Computed values

* ZnTe (F-43m): MS2 mean electron effective mass 0.10 m_e; vs expt.: electron mass = 0.12 m_e (average weighted mass)
* body-centered cubic Nb, at 6 GPa: PBE density of states within about 0.2 eV of the Fermi level 1.521 states/eV per atom, mean Fermi velocity 5.606 10⁵ m/s, Drude plasma energy (mean over directions) 9.280 eV, resistivity times mean free path, ρλ (mean over directions) 3.893 10⁻¹⁶ Ω m²; vs expt.: Nb (Im-3m) at ambient pressure: plasma energy = 7.21 eV (from infrared Drude fit, optical), product of resistivity and mean free path = 3.7 10⁻¹⁶ Ω m² (the empirical constant of Goodman and Kuhn)
* B1 PbSe, +3% axial strain in the [001] direction: PBEsol (remark: doubtful: the gap is so narrow that the bands may be inverted) mean electron effective mass 0.11 m_e; vs expt.: unstrained PbSe (Fm-3m): electron mass = 0.3 m_e (density-of-states)
* zinc-blende ZnS (F-43m), at 10 GPa: PBE mean electron effective mass 0.19 m_e; vs expt.: ZnS (zincblende, F-43m) at ambient pressure: electron mass = 0.34 m_e (average mass at zone centre)
* Ca3Ga3Sn2GeH3 (R3): PBEsol bulk modulus 50 GPa
* cubic CdTe, at 4 GPa: PBEsol0 computed smallest direct gap 2.326 eV; vs expt.: CdTe (zinc blende, F-43m) at ambient pressure: band gap = 1.5 eV
* Ba2PdO3 (Immm): PBE density of states within about 0.2 eV of the Fermi level 0.119 states/eV per atom
* NaScS2 (R-3m): PBEsol density 2.789 g/cm³, mean distance to the nearest neighbour 2.642 Å, lattice constant a 3.723 Å, lattice constant c 19.65 Å, mean distance from the Sc site to its 6 nearest neighbours 2.576 Å; vs expt.: a = 3.751, c = 19.744 Å (α-NaFeO2 type)
* HfSiC2 (P3m1), +3% axial strain in the [1-100] direction: PET-OMat-S (machine-learned potential) energy relative to the unstrained cell 6.421 meV/atom, uniaxial stress, positive in tension 5.291 GPa
* ZnSe (P6_3/mmc): r2SCAN+D3(BJ) volume 18.6 Å³/atom; vs expt.: ZnSe (F-43m): volume = 22.55 Å³/atom (diffraction)
* GaBAs2 (P-4m2): GLLB-SC computed smallest direct gap 0.631 eV
* AuCu2In (P-3m1): PBEsol (remark: doubtful) density of states within about 0.2 eV of the Fermi level 0.377 states/eV per atom, mean Fermi velocity 7.298 10⁵ m/s